{"formula": "ThOS", "sg": "P4/nmm", "measured": "a = 3.963, c = 6.747 Å (tetragonal)", "xc": "r²SCANh", "a-axis length [angstrom]": 3.971, "lattice parameter c [angstrom]": 6.764}
{"formula": "hP12-WB2", "sg": "P63/mmc", "measured": "bulk modulus 349 GPa (powder, ultrasonic)", "xc": "r²SCAN+D4", "bulk modulus [GPa]": 343}
{"formula": "Na2Ga2GeS6", "sg": "Fdd2", "measured": "a = 12.405, b = 22.73, c = 7.274 Å (293 K, diffraction, on the paper's own axes)", "xc": "r²SCAN+rVV10", "a-axis length [angstrom]": 12.592, "unit-cell edge length b [angstrom]": 22.459, "lattice parameter c [angstrom]": 7.210}
{"formula": "KSi2P3", "sg": "C2/c", "case": "on the r2SCAN structure", "xc": "HISS", "calculated minimum direct band gap [eV]": 2.08}